formula; space group; system; theory; average volume per atom [Å³/atom]; expt.
CsGeBiI6; P-31c; -; hybrid DFT (HSE06); 51.9; -
Ni5AuIn2; I4/mmm; -; DFT (r2SCAN); 13.6; -
Cu₂BeGeTe₄; I-4; -; DFT (r2SCAN); 25.6; -
PtNi₂Ti; P4/mmm; -; DFT (PBEsol); 12.5; -
B₁₀N₈AsP; C222; -; DFT (PBEsol); 7.0; -
Ta2TiWCo8; P-4m2; at 4 GPa; EAM (force field); 12.7; -
InB₃NP₃; Pm; at 9 GPa; DFT (PBEsol); 12.0; -
PbPt₆Ta; Amm2; -0.5% biaxial strain in the (100) plane; DFT (r2SCAN); 16.4; -
CaPb₄Te₅; R-3m; -; DFT (PBEsol); 33.1; -
Au₂SrBaS₂Br₂; P4mm; -; DFT (r2SCAN); 27.7; -
Ga₂BeTe₄; I-4; -; DFT (r2SCAN); 28.9; -
SnCsPBr₆; P312; -; DFT (PBEsol); 39.3; -
PbRb₂Te₂; Ibam; +0.75% biaxial strain in the (001) plane; DFT (r2SCAN); 47.7; -
Co4Ta2Si3Ge; Amm2; -; hybrid DFT (HSE06); 12.6; -
Li3SbS4; I4/mmm; at 1.5 GPa; SevenNet-l3i5 (machine-learned potential); 17.4; -
Ni₆Nb₇; R-3m; at 5 GPa; DFT (r2SCAN); 14.0; -
LuLiCs₂I₆; P4/mmm; P4/mmm order with 67% unlike pairs; DFT (r2SCAN); 42.9; -
Mo3Co3Pt2; Pmm2; -; EAM (force field); 14.4; -
RuO4; C2/c; -; MACE-MPA-0+D3(BJ) (machine-learned potential); 15.5; -
MoTa; C2/m; -; optPBE-vdW; 17.0; -
PbPd₇; Fm-3m; at 6 GPa; BEEF-vdW; 16.1; -
SnGe5; P21/m; +1% biaxial strain in the (001) plane; GFN1-xTB (tight binding); 25.8; -
CuLaMg₂Ba; P4/mmm; -; DFT (r2SCAN); 30.9; -
FeSe₂ (iron diselenide); C2/m; -; DFT (PBEsol); 16.5; FeSe2 (Pnnm): volume = 16.58 Å³/atom (diffraction)
Mo₂Ta₄Zr₂Si₃Ge; C2; -; N12; 16.4; -
YS2; C2/m; -; DFT (r2SCAN); 23.0; -
HfSiGe₂O₈; C2/m; C2/m order with 33% unlike pairs; DFT (PBEsol); 9.9; -
Au2InBi; Pmmm; -; PET-OMat-S (machine-learned potential); 25.2; -
Zn₂Pt₃V; P4/mmm; +0.8% biaxial strain in the (001) plane; DFT (PBEsol); 14.0; -
stannite HgCu₂GeS₄; -; +2% biaxial strain in the (100) plane; DFT (r2SCAN); 20.2; unstrained HgCu2GeS4 (I-42m): volume = 19.84 Å³/atom (diffraction)
Al₆P₃AsSb₂; P3m1; -; hybrid DFT (HSE06); 23.6; -
ScSbLa2O6; R3; -; DFT (PBEsol); 14.2; -